Simulation summary

The point defect Vac_S (q = 0) (site 7 of 7) in Pb3Bi2S6 (space group P-1) (44-atom host supercell) was studied in HSE06, where its calculated widest band gap in the vicinity of the Fermi level equals 0.694 eV and its calculated occupied-unoccupied gap equals 0.694 eV.
Within HSE06, the point defect Sb_P (site 2 of 5) in a sheet of AsP5 (1 of 25 replaced) is found to have a calculated widest band gap in the vicinity of the Fermi level of 1.592 eV and a calculated occupied-unoccupied gap of 1.592 eV.
Experimentally, undoped Bi2Se2Te (alloy, R-3m) has a band gap of 0.25 eV (ARPES at 10-80 K). The point defect Lu_Bi in skippenite (Bi2Se2Te) (dopant: Lu, 25%) was studied in LDA, where its calculated widest band gap in the vicinity of the Fermi level equals 0.894 eV and its calculated occupied-unoccupied gap equals 0.894 eV.
Within PBEsol, the point defect Au_Sb (q = 0) in RbKAuSb (space group Ama2) (32-atom host supercell) is found to have a calculated widest band gap in the vicinity of the Fermi level of 0.378 eV and a calculated occupied-unoccupied gap of 0.378 eV.
Within HSE06, a neutral Sc vacancy in Sc2C3N6 (space group C2/m) (33-atom cell) is found to have a calculated widest band gap in the vicinity of the Fermi level of 1.843 eV, a calculated occupied-unoccupied gap of 0.300 eV, a cell spin magnetic moment of 3 μ_B and a largest single-site spin moment (m_max) of 0.242 μ_B.
Experimentally, Ag2S (monoclinic, P21/c) has a band gap of 1.0 eV. Ag2S (space group Cmcm) was studied in optB88-vdW, where its calculated widest band gap in the vicinity of the Fermi level equals 1.186 eV and its calculated occupied-unoccupied gap equals 1.186 eV.
The point defect Cl_O (site 1 of 4) in alpha-copper pyroarsenate (1 of 28 replaced) was studied in HSE06 (remark: not the ground state), where its calculated widest band gap in the vicinity of the Fermi level equals 2.819 eV and its cell spin magnetic moment equals 7 μ_B.
Within PBEsol+D3(BJ), NaAlSe2 (space group C2/c) is found to have a calculated widest band gap in the vicinity of the Fermi level of 2.507 eV and a calculated occupied-unoccupied gap of 2.507 eV.
In experiments on undoped CdIn2S2Se2 (phase not stated), the band gap is 1.95 eV (298 K). The point defect Vac_In (q = 0) (site 1 of 2) in CdIn2S2Se2 (space group C2) (35-atom host supercell) was studied in r2SCANh, where its calculated widest band gap in the vicinity of the Fermi level equals 0.551 eV, its calculated occupied-unoccupied gap equals 0.000 eV, its cell spin magnetic moment equals 1 μ_B and its largest single-site spin moment (m_max) equals 0.191 μ_B.
Within HSE06, the point defect Bi_Sb (site 2 of 3) in Al4B2As3Sb3 (space group Cm) (1 of 9 replaced) is found to have a calculated widest band gap in the vicinity of the Fermi level of 0.780 eV and a calculated occupied-unoccupied gap of 0.780 eV.
Within HSE06, In2AlAsSb2 (space group I-4m2) is found to have a calculated widest band gap in the vicinity of the Fermi level of 0.705 eV and a calculated occupied-unoccupied gap of 0.705 eV.
Na2B2Se7 (space group P-1) was studied in DD-RSH-CAM, where its calculated widest band gap in the vicinity of the Fermi level equals 2.903 eV and its calculated occupied-unoccupied gap equals 2.903 eV.
Within HSE06, the point defect Sn_Ga in CuGaBr4 (space group I-4) (dopant: Sn, 12.5%) is found to have a calculated widest band gap in the vicinity of the Fermi level of 1.583 eV, a calculated occupied-unoccupied gap of 0.931 eV, a cell spin magnetic moment of 1 μ_B and a largest single-site spin moment (m_max) of 0.201 μ_B.
Measurements on undoped Ba2ZrTiO6 (alloy, Pm-3m) find a band gap of 3.3 eV (diffuse reflectance). Within r2SCAN+rVV10, the point defect Fe_Ti in Ba2ZrTiO6 (space group P4mm) (1 of 4 replaced) is found to have a calculated widest band gap in the vicinity of the Fermi level of 0.842 eV and a calculated occupied-unoccupied gap of 0.842 eV.
Within HSE06, Ag substituting for Cu in stannite Cu2HgSiTe4 (space group I-42m) (1 in 8) is found to have a calculated widest band gap in the vicinity of the Fermi level of 0.785 eV and a calculated occupied-unoccupied gap of 0.785 eV.
Within HSE06, Co substituting for Al in MgAl2O4 (space group Cmcm) (1 in 20) is found to have a calculated widest band gap in the vicinity of the Fermi level of 3.212 eV, a calculated occupied-unoccupied gap of 3.212 eV, a cell spin magnetic moment of 4 μ_B and a largest single-site spin moment (m_max) of 3.111 μ_B.